Computed values

## rhombohedral SnPb₄Se₃Te₂ (R3m), (112̄0)-oriented surface, d_slab = 4.5 Å
DFT-PBE results
theoretical smallest direct gap: 1.363 eV

## cubic PbCdNa₂ (F4̄3m), (110)-oriented surface, d_slab = 5.3 Å
DFT (LDA) results
remark: doubtful
density of states within about 0.2 eV of the Fermi level: 0.153 states/eV per atom

## ScTaC2 (R-3m), neutral B interstitial, 28-atom cell
DFT-PBE results
density of states within about 0.4 eV of the Fermi level: 0.197 states/eV per atom

## rhombohedral TaSiC₂ (R3m), neutral point defect V_Ta, 28-atom supercell, elemental reference states
optB86b-vdW results
remark: doubtful: it includes the strain energy of another functional's geometry
formation energy: 3.47 eV

## hexagonal BN (P6̄m2), neutral point defect V_N (site 2 of 2), simulation box of 48 atoms
rev-vdW-DF2 results
remark: doubtful: the moment doesn't fit the electron count, so bands are partly filled on this k-mesh
net spin moment of the cell: 0.777 μB
largest spin moment on one atom: 0.076 μB

## Mg2Zn3SeTe4 (Cm), neutral Mg vacancy (next to 4 Te), 30-atom cell
r2SCAN+D3(BJ) results
remark: doubtful: the moment doesn't fit the electron count, so bands are partly filled on this k-mesh
net spin moment of the cell: 1.548 μB
largest spin moment on one atom: 0.238 μB

## GeSiO4 (C2/m), (100) surface, 4.4 Å film
DFT-PBEsol results
work function: 6.48 eV

## Ga₂InSe₃, two-dimensional crystal
DFT-HSE06 results
theoretical widest gap near the Fermi level: 2.684 eV
theoretical gap between filled and empty levels: 2.684 eV

## orthorhombic Au₅AgLi₂ (C222)
MACE-MPA-0 (machine-learned potential) results
formation energy: -0.34 eV per atom

## Pt6InSb (P4/mmm), neutral In vacancy, 32-atom cell
DFT-PBEsol results
density of states within about 0.4 eV of the Fermi level: 0.536 states/eV per atom

## alpha-quartz GeO₂, (0001)-oriented surface, d_slab = 5.8 Å
HSEsol results
theoretical band gap: 3.43 eV
measured: bulk GeO2 (hexagonal, quartz type, P3121): band gap 6.6 eV

## hexagonal TiSi₂C₃ (P6₃mc)
DFT-PBE results
elastic constant C13: 84.36 GPa
elastic constant C33: 406.9 GPa
elastic constant C44: 44.87 GPa
Poisson's ratio (Hill average): 0.295

## WSSe (R3m)
DFT-PBE results
theoretical band gap: 0.82 eV
measured: WSSe (R3m): optical gap 1.84 eV (film, 1 layer, photoluminescence band centre)

## trigonal GaAl₂P₂As (P3m1), (112̄0)-oriented surface, d_slab = 7.9 Å
DFT-r2SCAN results
electron affinity: 4.17 eV

## rhombohedral ZnCdS₂ (R3m), (112̄0)-oriented surface, d_slab = 5.9 Å
DFT-PBEsol results
electron affinity: 3.91 eV

## PbSO3 (P21/m), (010) surface, 10.6 Å film
MACE-MPA-0 (machine-learned potential) results
surface energy: 0.23 J/m²

## CuPt-ordered In2PAs (R3m), (11-20) surface, 6.3 Å film
DFT-PBE results
remark: doubtful: it includes the strain energy of another functional's geometry
surface energy: 0.55 J/m²

## monoclinic BiBr (C2/m)
r2SCAN+D3(BJ) results
formation energy: -0.67 eV per atom

## wolframite-type MoMnO₄, (001)-oriented surface, d_slab = 5.0 Å
DFT-PBE results
remark: not the ground state
net magnetic moment: 0.83 μB per atom

## orthorhombic Co₂Si (Pnma), (001)-oriented surface, d_slab = 3.5 Å
DFT-PBEsol results
mean distance to the nearest neighbour: 2.282 Å
distance between the film's outermost nuclei: 2.381 Å
shortest distance between two atoms: 2.222 Å

## trigonal VSeTe (P3̄m1)
DFT-r2SCAN results
density of states at the Fermi level: 0.161 states/eV per atom
spin polarisation near the Fermi level: 5.65 %
largest spin moment on one atom: 1.085 μB

## rhombohedral MgCa₃LiB₃N₆ (R3̄m)
DFT (LDA) results
mean electron effective mass: 0.40 electron masses

## monoclinic Ni₂CoFe₃ (C2/m), (010)-oriented surface, d_slab = 5.4 Å
DFT-r2SCAN results
density of states within about 0.2 eV of the Fermi level: 0.840 states/eV per atom
spin polarisation near the Fermi level: -68.38 %
largest spin moment on one atom: 3.174 μB

## Ga3Al2Sb5 (Imm2), (100) surface, 4.3 Å film
PET-OMAD-S (machine-learned potential) results
surface energy: 0.49 J/m²

## rhombohedral Mg₂NCl (R3̄m), neutral point defect V_Mg, simulation box of 28 atoms
DFT-PBEsol results
mean outward shift of the defect site's first shell of neighbours: 0.161 Å
largest shift of a host atom: 0.163 Å

## orthorhombic MoW₂Si₆ (C222)
MACE-MPA-0 (machine-learned potential) results
formation energy: -0.35 eV per atom

## rhombohedral GeSb₂Se₂Te₂ (R3m), two-dimensional crystal, number of layers: 1
rev-vdW-DF2 results
remark: doubtful
electron affinity: 5.09 eV

## monoclinic Al₆P₃As₂Sb (C2), (100)-oriented surface, d_slab = 12.0 Å
LAK results
remark: doubtful: it includes the strain energy of another functional's geometry
surface energy: 0.94 J/m²

## orthorhombic Bi₂Se₃ (Pnma), (100)-oriented surface, d_slab = 5.8 Å
DFT-PBE results
theoretical band gap: 1.02 eV
measured: bulk Bi2Se3 (trigonal layered, R-3m): band gap 0.2 eV (optical measurement)

## Li2Ga2TeSe3 (Fmm2)
DFT-PBEsol results
mean distance from Te to its 4 nearest neighbours: 2.647 Å

## rock-salt AgBr, neutral point defect Agᵢ, Ag-rich limit, 32-atom supercell
PBE+D3 results
formation energy: 1.80 eV

## rock-salt HfC, point defect N_C, substitution level 1/16
DFT-PBEsol results
substitution energy: -2.41 eV